First-principles data

Task: estimate the sX-LDA result for hexagonal NaBaAs (sodium barium arsenide) (P63/mmc) (remark: doubtful: the gap is so narrow that the bands may be crossed or inverted).
Answer: computed smallest direct gap 0.059 eV

Task: estimate the r2SCAN+D4 result for CuGaSSe (I212121).
Answer: computed smallest direct gap 0.975 eV
Measurements on CuGaSSe (I-42d) find a band gap of 2.08 eV (experimental value quoted from Samanta).